Simulation summary

formula & space group & case & theory & remark & result & measured \\
\hline
TiO2 & P42/nmc & - & DFT-HSE06 & - & theoretical band gap E$_g$ 3.97 eV & TiO2 (phase not stated): band gap 3.1 eV (approximate) \\
CrReO$_6$ & P4/mmm & at 5 GPa & DFT-PBE & - & average volume per atom 12.4 Å³/atom & - \\
Si$_4$GeC$_3$ & Cm & [010] axis strained uniaxially by +0.75% & DFT-PBE & - & distance from silicon to the furthest atom in its first coordination sphere 2.116 Å; average strain perpendicular to the loading direction -0.177 % & - \\
LaNi$_2$Zn & P6$_3$/mmc & - & WC & - & theoretical band gap E$_g$ 0.00 eV & - \\
GeBi$_2$Se$_2$Te$_2$ & R3m & - & DFT-PBEsol & - & average volume per atom 27.7 Å³/atom & - \\
GaAlInB5N8 & Pm & - & revPBE & - & m$_e$* 0.76 m₀ & - \\
ordered Hf$_{0.5}$Zr$_{0.5}$N & Fdd2 & - & MACE-MPA-0 (machine-learned potential) & - & S-wave velocity of the polycrystalline material 3.780 km/s; θ$_D$^el 546.8 K & - \\
InGaAlN3 & Cc & - & PBEsol+D3(BJ) & doubtful: it includes the strain energy of another functional's geometry & E$_f$ -0.69 eV atom⁻¹ & - \\
In2Ga2AlN5 & R3m & +2% uniaxial strain along [11-20] & DFT (LDA) & - & average volume per atom 10.3 Å³/atom & - \\
Y$_2$Sc$_2$GaN$_5$ & R3m & - & DFT-r2SCAN & - & average volume per atom 12.3 Å³/atom & - \\
wurtzite SiC & - & - & DFT-PBE & - & polycrystalline longitudinal elastic wave velocity v$_l$ 12.03 km/s; S-wave velocity of the polycrystalline material 7.622 km/s; θ$_D$^el 1140 K & SiC (3-layer polytype, F-43m): Debye temperature 1110 K (calorimetric, T→0 limit from published cryogenic heat capacities); SiC (phase not stated): longitudinal speed of sound 13.06 km/s (approximate), transverse speed of sound 7640 m/s (ceramic, density 3.1 g/cm3, acoustic microscopy pulse echo) \\
Ag2CuSn & Pmn21 & -1.5% biaxial strain in the (001) plane, other dimensions held & DFT-r2SCAN & - & DOS within ~0.2 eV of E$_F$ 0.251 states/eV per atom; energy difference ΔE with respect to the unstrained lattice 5.631 meV per atom; direction-averaged in-plane stress σ$_{ip}$ (positive for tension) -3.619 GPa & - \\